Simulation summary

rVV10 gives monoclinic C10H4Bi2S2 in No. 14 (+1% (001) biaxial strain) a cell volume per atom of 14.6 Å^3/atom.

rev-vdW-DF2 gives monoclinic Bi2PbSe2Te2 in No. 10 (under uniaxial strain of +1.5% in the [100] direction) a cell volume per atom of 32.2 Å^3/atom.

MACE-MPA-0 (machine-learned potential) gives MgLa2CoC in P4/mmm (at 2 GPa) a cell volume per atom of 21.2 Å^3/atom.

r²SCAN predicts that rhombohedral cadmium carbodiimide in No. 166 (-1.6% (0001) biaxial strain) has a cell volume per atom of 13.0 Å^3/atom. In experiments on unstrained CdCN2 (R-3m), the volume is 13.10 Å³/atom (diffraction).

r²SCAN gives Al4PAsSb2 in I-42m a cell volume per atom of 25.3 Å^3/atom.

rVV10 gives triclinic C20H14N4 in No. 2 (under an applied pressure of 6 GPa) a cell volume per atom of 7.8 Å^3/atom. Measurements on C20H14N4 (P-1) at ambient pressure find a volume of 10.10 Å³/atom (150 K, diffraction).

HSE06 gives monoclinic FeBiTe (iron bismuth telluride) in No. 14 a cell volume per atom of 21.3 Å^3/atom.

PET-OMat-S (machine-learned potential) predicts that La4SnSe3 in I4/mmm (-0.75% uniaxial strain along [110]) has a cell volume per atom of 30.3 Å^3/atom.